With PET-OMat-S (machine-learned potential), we obtain for Mg2Pt9Au [P4/mmm] an elastic modulus C$_{44}$ of 75.30 GPa, a Voigt-Reuss-Hill Poisson ratio ν$_{VRH}$ of 0.356, a v$_{L}$ (polycrystal) of 3.902 km s⁻¹, a v$_{t}$ (polycrystal) of 1.843 km s⁻¹ and a Debye temperature from elastic constants of 246.6 K. With TM, we obtain for ZrWS3Se [Pm] a calculated electronic band gap of 0.00 eV. With SevenNet-0 (machine-learned potential), we obtain for AgZnAsO4 [I-4] a softest optical mode frequency at q = 0 (negative if unstable) of 50.89 cm-1. Calculations on monoclinic Fe$_{2}$CoMn$_{3}$ [P2/m] (-1.5% (010) biaxial strain) with DFT (PBEsol) yield a mean density of states in a window of roughly ±0.4 eV centred on E$_{F}$ of 1.267 states/eV per atom, a largest single-site spin moment (m$_{max}$) of 1.090 μ_B, a strain-induced change in total energy of 9.326 meV/atom and an average of the two in-plane principal stresses (tension taken as positive) of -10.04 GPa. Calculations on hexagonal Cd$_{4}$Pd$_{2}$GaAl [P-6m2] with HSE06 hybrid DFT yield a mean density of states in a window of roughly ±0.2 eV centred on E$_{F}$ of 0.184 states/eV per atom. With RPA@r2SCAN, we obtain for monoclinic Au$_{2}$Cu$_{3}$ [C2/m] an E$_{form}$ of -0.07 eV/atom. With WC, we obtain for SrAg2GeS4 [Pmn21] (+3% biaxial strain in the (100) plane) a directionally averaged hole effective mass (harmonic mean) of 1.368 m0. Calculations on tetragonal Ba$_{3}$CaSe$_{4}$ [P4/mmm] with r2SCAN meta-GGA yield a calculated electronic band gap of 2.31 eV. With r2SCAN+rVV10, we obtain for orthorhombic Cu$_{2}$ZnPbS$_{2}$Se$_{2}$ [Fmm2] a mean density of states in a window of roughly ±0.2 eV centred on E$_{F}$ of 0.283 states/eV per atom. With PBEsol+DMFT, we obtain for TiMnRh2 [P4/mmm] (on the lattice of TiMnCo2) a largest screened d-shell local moment in the paramagnetic phase of 3.446 μ_B and a largest equal-time local magnetic moment of any d shell of 3.624 μ_B. With SevenNet-0 (machine-learned potential), we obtain for La2OsCuSi4 [Amm2] a volume per atom of 19.0 Å³/atom. With DFT (PBEsol), we obtain for monoclinic Na$_{3}$CrH$_{6}$ [C2/m] (-1.5% (001) biaxial strain) a strong-absorption onset (α = 10 μm⁻¹) of 3.292 eV, a reflectivity at 589 nm of 12.60 %, a 589 nm refractive index of 2.100, a k (589 nm) of 0.000, a 193 nm refractive index of 1.745 and a k (193 nm) of 1.383. Calculations on trigonal VMo$_{2}$Se$_{2}$Te$_{4}$ [P3m1] with rVV10 yield a density of 6.630 g/cm³, a mean distance to the closest neighbouring atom of 2.693 Å, a lattice parameter a of 3.529 Å, a cell length c of 21.16 Å and a mean distance d$_{avg}$ of the 6 nearest atoms from the V site of 2.573 Å. With vdW-DF3-opt2, we obtain for cubic KHgCl$_{3}$ [Pm-3m] a Voigt-Reuss-Hill Poisson ratio ν$_{VRH}$ of 0.374, a v$_{L}$ (polycrystal) of 3.411 km s⁻¹, a v$_{t}$ (polycrystal) of 1.533 km s⁻¹ and a Debye temperature from elastic constants of 167.3 K. Calculations on tetragonal Cd$_{2}$ZnS$_{2}$Se [I4mm] with OFR2 yield an E$_{form}$ of -0.57 eV/atom. Calculations on orthorhombic Co$_{9}$Cu$_{5}$ [Amm2] (+1.2% (001) biaxial strain) with SevenNet-0 (machine-learned potential) yield a strain-induced change in total energy of 1.913 meV/atom and an average of the two in-plane principal stresses (tension taken as positive) of 2.219 GPa. Calculations on tetragonal CoIr$_{3}$ [I4/mmm] with r2SCAN meta-GGA yield a total magnetic moment per atom of 0.66 μB/atom. With vdW-DF-cx, we obtain for Mn4Fe2GaSn [Pmmm] a total magnetic moment per atom of 1.45 μB/atom. When HfSiO4 (amorphous) is measured, the band gap is 6.0 eV. With HSE12s, we obtain for orthorhombic hafnium silicate [Cmmm] a calculated electronic band gap of 3.83 eV. With r2SCAN meta-GGA, we obtain for hexagonal Ti$_{4}$SnC$_{2}$Se [P-6m2] a volume per atom of 14.2 Å³/atom. With DFT (PBEsol), we obtain for triclinic Ge$_{3}$AsO$_{4}$F$_{3}$ [P1] a volume per atom of 17.5 Å³/atom. Calculations on orthorhombic Ba$_{2}$HfZrF$_{12}$ [C222] (+1.5% (100) biaxial strain) with r2SCAN meta-GGA (remark: doubtful) yield a directionally averaged hole effective mass (harmonic mean) of 1.873 m0. With PET-OMat-S (machine-learned potential), we obtain for rhombohedral Y$_{2}$IrNi$_{3}$ [R-3m] a softest optical mode frequency at q = 0 (negative if unstable) of 99.18 cm-1. With r2SCANh, we obtain for hexagonal CaAgBi [P6$_{3}$mc] (under an applied pressure of 2 GPa) a volume per atom of 25.6 Å³/atom. Experiment gives unstrained GaAs (F-43m) a volume of 22.59 Å³/atom (diffraction). With HSE06 hybrid DFT, we obtain for SC16 gallium arsenide (-1.5% [111] uniaxial strain) a volume per atom of 20.9 Å³/atom. With HSE03, we obtain for Cd5S4Se [I4/m] (+2% uniaxial strain along [001], other dimensions held) a calculated E$_{g}$ (direct) of 1.072 eV and a median optical transition energy of 5.064 eV. Calculations on orthorhombic MgCdHg$_{2}$Se$_{4}$ [Fmm2] with MACE-MPA-0 (machine-learned potential) yield a volume per atom of 29.9 Å³/atom. With LDA+U, we obtain for rhombohedral La$_{2}$NiAlO$_{6}$ [R-3] (ISPIN = 1) (remark: doubtful: it includes the strain energy of another functional's geometry) a total energy minus that of the run with ferromagnetic starting moments of 951.1 meV per Ni atom. With GW (G0W0 from PBEsol), we obtain for orthorhombic Ga$_{2}$Al$_{3}$PAs$_{4}$ [Imm2] a calculated electronic band gap of 1.87 eV. With DFT-LDA, we obtain for MgHgSi2As4 [Ama2] (remark: doubtful: it includes the strain energy of another functional's geometry) a total energy with respect to the I-4-ordered phase of 84.67 meV/atom. With DFT (PBEsol), we obtain for trigonal Ni$_{2}$CoCuIn$_{2}$ [P3m1] (-3% (0001) biaxial strain) a total magnetic moment per atom of 0.11 μB/atom. With HSE06+D3(BJ), we obtain for C9H14I6N2O4 [P21] an average electron effective mass of 1.92 m0.